Calculated properties

revM11 gives HgZn<sub>2</sub>S<sub>2</sub>Se [R3m, no. 160] a calculated widest gap in the density of states around E<sub>F</sub> of 5.563 eV and a calculated ε(lowest unoccupied) − ε(highest occupied) of 5.563 eV.
WC predicts that Cu<sub>2</sub>Ta<sub>3</sub>NbSb<sub>6</sub> [Fmm2, no. 42] (remark: doubtful: it includes the strain energy of another functional's geometry) has a ΔH<sub>mix</sub> relative to CuNb<sub>2</sub>Sb<sub>3</sub> (P-4m2) and CuTa<sub>2</sub>Sb<sub>3</sub> (P-4m2) of -0.723 meV atom⁻¹.
r2SCAN+rVV10 gives tantalum-site germanium (GeTa) (next to 3 N and 3 O) in γ-TaNO (1 in 12) (remark: doubtful) a calculated widest gap in the density of states around E<sub>F</sub> of 1.591 eV. In experiments on undoped TaNO (C2/m), the optical gap is 2.15 eV (roughly, at an unstated temperature).
LDA (VWN) gives YScPd [P-62m, no. 189] an electronic density of states near the Fermi level (within about 0.2 eV) of 1.216 states/eV per atom.
r2SCAN predicts that the (10-10) surface plane of KScSe<sub>2</sub> [P-3m1, no. 164] (13.6 Å film) has a calculated smallest valence-to-conduction band gap at the same k-point of 1.993 eV.
MACE-MPA-0 (machine-learned potential) gives neutral antisite antimony on the indium sublattice (SbIn) in In<sub>2</sub>Al<sub>2</sub>AsSb<sub>3</sub> [P-4m2, no. 115] (32-atom cell, from the pure elements) a formation energy of 0.93 eV.
HSE06 predicts that La<sub>4</sub>N<sub>2</sub>O<sub>3</sub> [C2/m, no. 12] has a cell volume per atom of 19.2 Å^3/atom.
PBEsol predicts that MgCuP [P-62m, no. 189] (remark: without LO-TO splitting) has an ω<sub>max</sub>(Γ) of 333 cm⁻¹.
PET-MAD-S 1.6+D3(BJ) (machine-learned potential) predicts that the (001) surface plane of La<sub>2</sub>WN<sub>4</sub> [Fddd, no. 70] (13.1 Å film) has a surface energy σ of 1.26 J/m2.
r2SCAN predicts that Na<sub>2</sub>TiF<sub>6</sub> [P-31m, no. 162] has a cell volume per atom of 12.6 Å^3/atom. As measured, Na2TiF6 (P-3m1) has a volume of 13.93 Å³/atom (diffraction).
rev-vdW-DF2 gives As<sub>4</sub>O<sub>2</sub>SeS<sub>3</sub> [Cm, no. 8] a formation enthalpy of -0.50 eV per atom.
rMS-RPBEl predicts that platinum-site germanium (GePt) in Pt<sub>2</sub>In<sub>3</sub> [P-3m1, no. 164] (1 in 12) has an electronic density of states near the Fermi level (within about 0.4 eV) of 0.291 states/eV per atom.
r2SCAN gives a neutral vacancy on the phosphorus sublattice (VP) (site 5 of 7) in In<sub>3</sub>Ga<sub>2</sub>Al<sub>2</sub>P<sub>7</sub> [R3m, no. 160] (42-atom cell) a calculated ε(lowest unoccupied) − ε(highest occupied) of 0.000 eV.
r2SCAN predicts that the (311) surface plane of L12 TiPt<sub>3</sub> [Pm-3m, no. 221] (5.9 Å film) has an electronic density of states near the Fermi level (within about 0.2 eV) of 0.740 states/eV per atom.
r2SCAN+SOC predicts that a Bi atom occupying an Al lattice site in A15 Mo3Al (substituted fraction x = 1/8) has an electronic density of states near the Fermi level (within about 0.4 eV) of 0.465 states/eV per atom.
BEEF-vdW gives a (101) film of Pt4Ag (about 10 Å thick ({531} on the underlying cubic axes)) a work function Φ of 5.37 eV.
vdW-DF-C09 predicts that a monoclinic IrBi2(001) slab [C2/m] (thickness t = 17.5 Å) has an electronic density of states near the Fermi level (within about 0.2 eV) of 0.545 states/eV per atom.
r2SCAN+SOC gives tin-site bismuth (BiSn) (next to 3 Cu and 3 Ni) in Ni<sub>2</sub>AuCuSn<sub>4</sub> [P-3m1, no. 164] (1 in 16) (remark: doubtful: it includes the strain energy of another functional's geometry) an energy of substitution of 0.52 eV.
PBEsol predicts that Hf5NbPd4Al6 [Amm2] (remark: doubtful: the cell and its end members may not have kept one structure) has a ΔH<sub>mix</sub> relative to Hf<sub>3</sub>Pd<sub>2</sub>Al<sub>3</sub> (P-62m) and Nb<sub>3</sub>Pd<sub>2</sub>Al<sub>3</sub> (P-62m) of 4.958 meV atom⁻¹.
optB88-vdW predicts that a sheet of TiPtSe4 [C2/m] (2 layers) has a VBM depth below vacuum of 5.46 eV.
PBEsol predicts that Ba<sub>3</sub>In<sub>2</sub>Ge<sub>2</sub> [Immm, no. 71] (remark: without LO-TO splitting) has an ω<sub>max</sub>(Γ) of 185 cm⁻¹.
PBEsol gives CoNiZn<sub>2</sub> [Fm-3m, no. 225] an electronic density of states near the Fermi level (within about 0.4 eV) of 0.838 states/eV per atom.
r2SCAN gives Sc<sub>6</sub>Bi<sub>2</sub>SbSe<sub>3</sub> [C2/m, no. 12] a transverse elastic wave velocity in the polycrystal of 2.698 km/s and an elastic Debye temperature θ<sub>D</sub> of 312.0 K.
HSE06 predicts that CoI<sub>3</sub> [C2/m, no. 12] (remark: doubtful) has a conduction-band effective mass of 1.13 m0.
HSE06 predicts that the (0001) surface plane of RhCu<sub>3</sub>Ga<sub>3</sub> [P6<sub>3</sub>/m, no. 176] (6.2 Å film) has a calculated bandgap energy of 0.00 eV.
PBEsol gives the (100) surface plane of NiSn<sub>4</sub> [P4/nbm, no. 125] (12.5 Å film) a work function Φ of 4.18 eV.
PBEsol predicts that Ni<sub>5</sub>Ga<sub>2</sub>Sb [I4/mmm, no. 139] has a single-crystal elastic constant C44 of 89.78 GPa, a Poisson's ratio (Hill) of 0.341, a longitudinal sound speed in the polycrystalline material of 5.334 km/s, a transverse elastic wave velocity in the polycrystal of 2.623 km/s and an elastic Debye temperature θ<sub>D</sub> of 381.1 K.
PET-OMat-S (machine-learned potential) predicts that Nb<sub>3</sub>CoSb [P2<sub>1</sub>/m, no. 11] has an elastic Debye temperature θ<sub>D</sub> of 324.9 K.
PBEsol gives aluminum-site germanium (GeAl) in ordered In<sub>0.5</sub>Al<sub>0.5</sub>Sb [R3m, no. 160] (1 in 7) an energy of substitution of 1.02 eV.
PBEsol predicts that the (100) surface of Ag4Al5 [I4/mmm] (4.3 Å film) has a surface energy σ of 1.06 J/m2.
GAM predicts that the (100) surface plane of LaCuIn<sub>3</sub> [I4mm, no. 107] (4.5 Å film) has a work function Φ of 3.93 eV.
HSE06 predicts that Rb<sub>6</sub>Li<sub>2</sub>Ag<sub>4</sub>Bi<sub>3</sub>Sb [Cm, no. 8] has a formation enthalpy of -0.34 eV per atom.